{"formula": "Sc2AlTl", "sg": "Fm-3m", "xc": "HSE", "calculated energy gap [eV]": 0.00}
{"formula": "Ba1 O3 Pd1", "sg": "P6_3mc, no. 186", "case": "under uniaxial strain of -2.4% in the [11-20] direction", "xc": "HSE", "calculated energy gap [eV]": 3.27}
{"formula": "Ag2 Se1 Te2 Ti1", "sg": "Cmc2_1, no. 36", "xc": "r²SCAN", "calculated energy gap [eV]": 0.36}
{"formula": "As2 Cu2 Ga4 S1 Se3", "sg": "C2, no. 5", "xc": "r²SCAN+D3(BJ)", "calculated energy gap [eV]": 0.32}
{"formula": "TiIrRuAl6", "sg": "P4mm", "xc": "HSE", "calculated energy gap [eV]": 0.00}
{"formula": "C1 N2 Ru2 Ti1", "sg": "P-3m1, no. 164", "xc": "HSEsol", "calculated energy gap [eV]": 0.00}
{"formula": "Ge2 S2 Se1 Sn1", "sg": "P3m1, no. 156", "xc": "r²SCAN", "remark": "doubtful: it relaxed to a cell whose proportions differ from the given one's by over 8%", "calculated energy gap [eV]": 0.22}
{"formula": "Cl2 H1 Y1", "sg": "P6_3/mmc, no. 194", "xc": "HSE06+D3(BJ)", "calculated energy gap [eV]": 5.34}
{"formula": "Ge1 O2 Sn1", "sg": "Pc, no. 7", "xc": "HSE", "calculated energy gap [eV]": 2.46}
{"formula": "Ge2 Mo1 Ni2 Pd1", "sg": "P4mm, no. 99", "case": "under uniaxial strain of -1.5% in the [001] direction", "xc": "HSE", "calculated energy gap [eV]": 0.00}
{"formula": "Zr3TiC", "sg": "Pm-3m", "xc": "HSE", "calculated energy gap [eV]": 0.00}
{"formula": "In1 Li2 Rh1", "sg": "F-43m, no. 216", "xc": "HISS", "calculated energy gap [eV]": 0.00}
{"formula": "Nb3 Ti1", "sg": "P4/mmm, no. 123", "xc": "r²SCAN", "calculated energy gap [eV]": 0.00}
{"formula": "alpha-germanium(II) telluride", "sg": "R3m, no. 160", "case": "under uniaxial strain of +1% in the [1-100] direction", "expt.": "unstrained GeTe (R3m): optical gap = 0.8 eV (crystalline, approximate absorption edge, probably Burstein-shifted above the true gap)", "xc": "HSE", "calculated energy gap [eV]": 0.70}
{"formula": "Ga2 Nb1 O8 Ta1", "sg": "Cm, no. 8", "xc": "DFT-LDA", "calculated energy gap [eV]": 3.64}
{"formula": "niobium diarsenide", "sg": "C2/m, no. 12", "case": "+1% isotropic strain within the (001) plane", "expt.": "unstrained NbAs2 (C2/m): band gap = 0 eV (a metal, no gap)", "xc": "GGA-PBEsol", "calculated energy gap [eV]": 0.00}
{"formula": "Li1 Rh1 S2", "sg": "P-3m1, no. 164", "case": "+4.5% shear, axes [0001] and [1-100]", "xc": "TASK", "calculated energy gap [eV]": 1.18}
{"formula": "Mo2 Pb3 Sn1", "sg": "Fmm2, no. 42", "xc": "HSE", "calculated energy gap [eV]": 0.00}
{"formula": "InGaAl4N3P3", "sg": "Cm", "case": "+3% uniaxial strain along [100], other dimensions held", "xc": "r²SCAN0+SOC", "calculated energy gap [eV]": 1.72}
{"formula": "Al1 Ga4 Pt2 Sr1", "sg": "Amm2, no. 38", "xc": "OFR2", "calculated energy gap [eV]": 0.00}
{"formula": "alpha-CO", "sg": "P213", "case": "at 0.5 GPa", "xc": "DFT-LDA", "calculated energy gap [eV]": 4.84}
{"formula": "Cl2 Li1 Tl1", "sg": "Cmcm, no. 63", "case": "+3% isotropic strain within the (010) plane", "xc": "DFT-LDA", "calculated energy gap [eV]": 3.21}
{"formula": "Rb2LiRhBr6", "sg": "P-3m1", "xc": "DD-r²SCANH", "calculated energy gap [eV]": 4.23}
{"formula": "Hg4STe3", "sg": "Cm", "xc": "sX-LDA", "calculated energy gap [eV]": 0.00}